{"compound": "YIn2Al", "space_group": "P4/mmm", "method": "vdW-DF2", "lowest optical phonon at the zone centre (negative if imaginary) [cm⁻¹]": 71.85}
{"compound": "thortveitite-type Sc2Ge2O7", "system": "+0.75% equibiaxial strain in (100)", "method": "DFT (PBEsol)", "lowest optical phonon at the zone centre (negative if imaginary) [cm⁻¹]": -62.61}
{"compound": "Ti2Pt3", "space_group": "I4/mmm", "method": "PET-OMat-S (machine-learned potential)", "lowest optical phonon at the zone centre (negative if imaginary) [cm⁻¹]": 58.27}
{"compound": "β-Si3N4", "method": "DFT (PBEsol)", "lowest optical phonon at the zone centre (negative if imaginary) [cm⁻¹]": 173.9}
{"compound": "Mg2ScPd3", "space_group": "P4/mmm", "method": "SG4", "lowest optical phonon at the zone centre (negative if imaginary) [cm⁻¹]": 92.21}
{"compound": "Ru2CoAl3", "space_group": "P4/mmm", "method": "r2SCAN meta-GGA", "lowest optical phonon at the zone centre (negative if imaginary) [cm⁻¹]": 134.6}
{"compound": "CoAuBi3", "space_group": "P21/m", "system": "+1% equibiaxial strain in (001)", "method": "PET-OMat-S (machine-learned potential)", "lowest optical phonon at the zone centre (negative if imaginary) [cm⁻¹]": 27.13}
{"compound": "ZnLaScCd", "space_group": "I-4m2", "system": "with the lattice vectors of MgLaScCd", "method": "r2SCAN meta-GGA", "lowest optical phonon at the zone centre (negative if imaginary) [cm⁻¹]": 73.18}
{"compound": "Hg2Ge2P3Bi", "space_group": "C2", "method": "PET-MAD-S 1.6 (machine-learned potential)", "lowest optical phonon at the zone centre (negative if imaginary) [cm⁻¹]": 30.30}
{"compound": "FrScTe2", "space_group": "P63/mmc", "method": "r2SCAN meta-GGA", "lowest optical phonon at the zone centre (negative if imaginary) [cm⁻¹]": 30.31}
{"compound": "CsBaN3O6", "space_group": "R3", "method": "HSE06 hybrid DFT", "lowest optical phonon at the zone centre (negative if imaginary) [cm⁻¹]": 30.16}
{"compound": "MoAlO4", "space_group": "Cmmm", "method": "DFT (PBEsol)", "lowest optical phonon at the zone centre (negative if imaginary) [cm⁻¹]": 145.2}
{"compound": "CrO2", "space_group": "Fm-3m", "system": "with the lattice vectors of WO2", "method": "PET-OMat-S (machine-learned potential)", "lowest optical phonon at the zone centre (negative if imaginary) [cm⁻¹]": 275.5}
{"compound": "BeIn2SnAs2P2", "space_group": "C2", "system": "pressurized to 2 GPa", "method": "HSE06 hybrid DFT", "lowest optical phonon at the zone centre (negative if imaginary) [cm⁻¹]": 74.12}
{"compound": "MgAl2Se4", "space_group": "I-4", "method": "HSE06 hybrid DFT", "lowest optical phonon at the zone centre (negative if imaginary) [cm⁻¹]": 82.87}
{"compound": "GaBAs2", "space_group": "R3m", "system": "pressurized to 5 GPa", "method": "MACE-MPA-0 (machine-learned potential)", "lowest optical phonon at the zone centre (negative if imaginary) [cm⁻¹]": 83.85}
{"compound": "TiAgB", "space_group": "Cmcm", "system": "(100) in-plane biaxial strain of +2.4%, no out-of-plane cell relaxation", "method": "MACE-MPA-0 (machine-learned potential)", "lowest optical phonon at the zone centre (negative if imaginary) [cm⁻¹]": 94.62}
{"compound": "Ag2Ge4Sb5As", "space_group": "Cm", "method": "r2SCAN meta-GGA", "lowest optical phonon at the zone centre (negative if imaginary) [cm⁻¹]": 36.63}
{"compound": "Au2CaSnS3Te", "space_group": "Cm", "method": "PET-MAD-S 1.6 (machine-learned potential)", "lowest optical phonon at the zone centre (negative if imaginary) [cm⁻¹]": 39.20}
{"compound": "Ca2MgTe3", "space_group": "P-3m1", "method": "PET-OMAD-S (machine-learned potential)", "lowest optical phonon at the zone centre (negative if imaginary) [cm⁻¹]": 67.08, "mean lattice thermal conductivity at 300 K [W/(m K)]": 4.213, "lattice thermal conductivity across the c axis at 300 K [W/(m K)]": 4.082, "lattice thermal conductivity along the c axis at 300 K [W/(m K)]": 4.474, "mean lattice thermal conductivity at 300 K with a single isotope of each element [W/(m K)]": 4.306}
{"compound": "PdAl2F6", "space_group": "Fm-3m", "system": "with the lattice vectors of PdTl2F6", "method": "DFT (PBEsol)", "lowest optical phonon at the zone centre (negative if imaginary) [cm⁻¹]": -106.1, "birefringence (extraordinary less ordinary index)": 0.000}
{"compound": "LaCuOTe", "space_group": "P4/nmm", "method": "DFT (PBEsol)", "lowest optical phonon at the zone centre (negative if imaginary) [cm⁻¹]": 27.23}
{"compound": "NbZrC", "space_group": "P3m1", "method": "PET-MAD-S 1.6 (machine-learned potential)", "lowest optical phonon at the zone centre (negative if imaginary) [cm⁻¹]": 137.3}
{"compound": "Ga2Al4N5P", "space_group": "P3m1", "system": "(11-20) in-plane biaxial strain of +2.25%, no out-of-plane cell relaxation", "method": "PET-OMat-S (machine-learned potential)", "lowest optical phonon at the zone centre (negative if imaginary) [cm⁻¹]": 73.52}
{"compound": "Cs3LiMoWO8", "space_group": "P3m1", "method": "DFT (PBEsol)", "lowest optical phonon at the zone centre (negative if imaginary) [cm⁻¹]": 26.45, "mean electronic relative permittivity": 2.879, "long-wavelength refractive index (mean over directions)": 1.697, "birefringence (extraordinary less ordinary index)": 0.020}
{"compound": "3R-WS2", "method": "rev-vdW-DF2", "lowest optical phonon at the zone centre (negative if imaginary) [cm⁻¹]": 290.9, "mean lattice thermal conductivity at 300 K [W/(m K)]": 120.3, "lattice thermal conductivity across the c axis at 300 K [W/(m K)]": 179.0, "lattice thermal conductivity along the c axis at 300 K [W/(m K)]": 3.071, "mean lattice thermal conductivity at 300 K with a single isotope of each element [W/(m K)]": 165.6, "lab value": "WS2 (P63/mmc): thermal conductivity 53 W/(m K) (bilayer), thermal conductivity 124 W/(m K) (in the basal plane, 295 K), thermal conductivity 2.9 W/(m K) (along c, 295 K, frequency-domain thermoreflectance)"}
{"compound": "BaCaPd2Al4", "space_group": "Amm2", "method": "HSE06 hybrid DFT", "lowest optical phonon at the zone centre (negative if imaginary) [cm⁻¹]": 79.82}
{"compound": "MoSi2-type Au2Al", "space_group": "I4/mmm", "system": "-0.5% equibiaxial strain in (001)", "method": "PBEsol+SOC", "lowest optical phonon at the zone centre (negative if imaginary) [cm⁻¹]": 92.31}
{"compound": "CuC4N2H4Cl2", "space_group": "C2/m", "method": "HSE06+D3(BJ)", "lowest optical phonon at the zone centre (negative if imaginary) [cm⁻¹]": 91.91}
{"compound": "K4CdAs2", "space_group": "R-3m", "method": "r2SCAN meta-GGA", "lowest optical phonon at the zone centre (negative if imaginary) [cm⁻¹]": 36.82, "mean lattice thermal conductivity at 300 K [W/(m K)]": 1.100, "lattice thermal conductivity across the c axis at 300 K [W/(m K)]": 1.155, "lattice thermal conductivity along the c axis at 300 K [W/(m K)]": 0.989, "mean lattice thermal conductivity at 300 K with a single isotope of each element [W/(m K)]": 1.103}
{"compound": "LiZnSbO4", "space_group": "I-4", "method": "r2SCAN meta-GGA", "lowest optical phonon at the zone centre (negative if imaginary) [cm⁻¹]": 144.2}
{"compound": "ordered In0.25Al0.75P", "space_group": "P-4m2", "system": "pressurized to 1 GPa", "method": "r2SCAN meta-GGA", "lowest optical phonon at the zone centre (negative if imaginary) [cm⁻¹]": 80.74, "mean lattice thermal conductivity at 300 K [W/(m K)]": 35.95, "lattice thermal conductivity across the c axis at 300 K [W/(m K)]": 43.38, "lattice thermal conductivity along the c axis at 300 K [W/(m K)]": 21.09, "mean lattice thermal conductivity at 300 K with a single isotope of each element [W/(m K)]": 36.01}